First-principles data

monoclinic Zr4AsTe5 (space group C2/m, #12)
functional: r2SCAN+rVV10
ρ: 6.52 g/cc
energy above the lowest-energy combination of other phases: 63 meV per atom
cohesive energy Ec: 5.02 eV per atom
electronic density of states at the Fermi level N(EF): 0.54 per eV per atom

rhombohedral Mn4Co5Ga (space group R-3m, #166), (10-14) face
functional: DFT-r2SCAN
vacuum work function: 4.07 eV

trigonal Ni10ZnP3 (space group P-3m1, #164)
functional: DFT-r2SCAN
compression modulus: 210 GPa

orthorhombic CuFeO(PO4) (space group Pnma, #62)
functional: DFT-r2SCAN
energy of the lowest non-altermagnetic order relative to the lowest altermagnetic order: -20.6 meV per magnetic atom

gamma-Be2(BO3)F
functional: DFT-r2SCAN
calculated Eg: 6.94 eV

tetragonal RhAu8 (space group I4/mmm, #139), (110) face
functional: DFT-r2SCAN
E_surf: 1.07 J/m^2

CdPuO4 (space group Cmmm)
functional: DFT-r2SCAN
compression modulus: 127 GPa

hcp zirconium
functional: DFT-r2SCAN
volume per atom: 23.5 Å³/atom
experiment: volume 23.28 Å³/atom (diffraction)

orthorhombic TaNiPt2 (space group Pmmn, #59), (001) face, treated as non-magnetic
functional: DFT-r2SCAN
E_surf: 1.95 J/m^2

hexagonal YRh3B2 (space group P6/mmm, #191)
functional: DFT-r2SCAN
modulus of elasticity in shear: 113 GPa
Young modulus: 291 GPa

hexagonal Sr3(BO3)P (space group P6_3/mmc, #194)
functional: DFT-r2SCAN
compression modulus: 61 GPa

orthorhombic Ag3PSe4 (space group Pmn2_1, #31)
functional: derived from DFT (r2SCAN)
band gap of the r2SCAN starting point for G0W0: 0.84 eV

orthorhombic Ti2PdCu2 (space group Immm, #71)
functional: the RPA on the bulk modulus (on r2SCAN's orbitals)
bulk modulus in the random-phase approximation: 139 GPa

trigonal MgZnSeS (space group P3m1, #156)
functional: r2SCAN+rVV10
calculated Eg: 2.58 eV

ZrNi4As2 (space group P42/mnm)
functional: DFT-r2SCAN
ρ: 8.58 g/cc
energy above the lowest-energy combination of other phases: -14 meV per atom
cohesive energy Ec: 4.86 eV per atom
electronic density of states at the Fermi level N(EF): 0.74 per eV per atom

tetragonal strontium dioxide (space group I4/mmm, #139)
functional: AFQMC on cohesion (with the RPA's size correction)
cohesive energy from auxiliary-field quantum Monte Carlo: 4.509 eV per atom
fraction of the cohesive energy due to electron correlation: 47 %

β-strontium carbodiimide
functional: diffusion Monte Carlo on cohesion (with LDA's fixed nodes, against r2SCAN)
change in cohesive energy on going from DFT to diffusion QMC: -0.04 eV per atom

hexagonal Mn3Ge
functional: DFT-r2SCAN
net magnetization: 0.66 μB per atom
experiment: Mn3Ge (D0_22, I4/mmm): saturation moment per atom 0.23 μB (298 K, composition Mn3.4Ge)

hexagonal YCuPb (space group P6_3mc, #186)
functional: DFT-r2SCAN
remark: the crystal is unstable
energy released in the reaction with solid sulfur: 3.07 eV per S atom

tetragonal Rb2KZn2F7 (space group I4/mmm, #139)
functional: DFT-r2SCAN
net magnetization: 0.00 μB per atom

CuAu-I ordered InGaAs2 (space group P-4m2)
functional: AFQMC on cohesion (against r2SCAN+rVV10)
cohesive energy correction ΔE_coh from AFQMC: -0.13 eV per atom

trigonal CaCu2Se2 (space group P-3m1, #164)
functional: DFT-r2SCAN
calculated Eg: 1.17 eV

monoclinic Ba2Bi2O5 (space group P2_1/c, #14)
functional: the RPA on a reaction (on r2SCAN's orbitals)
average potential for lithium uptake down to 1.5 V in the random phase approximation: 1.77 V

orthorhombic Mn3Pt5 (space group Cmmm, #65)
functional: DFT-r2SCAN
formation enthalpy: -0.64 eV per atom

orthorhombic Sr2PtAgSn2 (space group Pmc2_1, #26)
functional: DFT-r2SCAN
ρ: 7.70 g/cc
energy above the lowest-energy combination of other phases: 38 meV per atom
cohesive energy Ec: 3.83 eV per atom
electronic density of states at the Fermi level N(EF): 0.49 per eV per atom

tetragonal Hf3SiO8 (space group I-42m, #121), (001) face
functional: DFT-r2SCAN
E_surf: 1.43 J/m^2

CeRu4Sb12 (space group Im-3)
functional: DFT-r2SCAN
ρ: 8.21 g/cc
energy above the lowest-energy combination of other phases: -24 meV per atom
cohesive energy Ec: 3.91 eV per atom
electronic density of states at the Fermi level N(EF): 0.31 per eV per atom

BiGeTe3 (space group R-3)
functional: r2SCAN+rVV10
compression modulus: 24 GPa

orthorhombic Ce2Cu2Hg (space group Cmmm, #65)
functional: DFT-HSE06
remark: the magnetic order is undecided
maximum magnetic moment on an individual atom: 1.02 Bohr magnetons
μ0M: 0.00 T
energy of the lowest non-ferromagnetic order relative to the ferromagnetic state: -3 meV per magnetic atom

0D caesium antimony iodide
functional: DFT-HSE06
calculated Eg: 2.29 eV
experiment: Cs3Sb2I9 (layered perovskite, P-3m1): band gap 2.05 eV

Ag2CdGeSe4 (space group I-4)
functional: DFT-HSE06
calculated Eg: 1.17 eV

2H-BaNiO3 (space group P63/mmc)
functional: r2SCAN+U
volume per atom: 13.2 Å³/atom
experiment: volume 13.20 Å³/atom (diffraction)